First-principles data

Ba2Bi2S5 [C2/m, no. 12], at 300 kelvin | r2SCAN+rVV10 | lattice contribution to the thermal conductivity parallel to a: 1.1 W/m-K | b-axis lattice thermal conductivity: 1.4 W/m-K | LTC along the c-axis: 1.1 W/m-K
C-type lanthanum(III) oxide | r²SCAN (remark: without LO-TO splitting) | top zone-centre optical mode: 512 1/cm [expt.: La2O3 (P-3m1): highest zone-centre phonon 408 cm⁻¹ (single crystal, Raman spectroscopy)]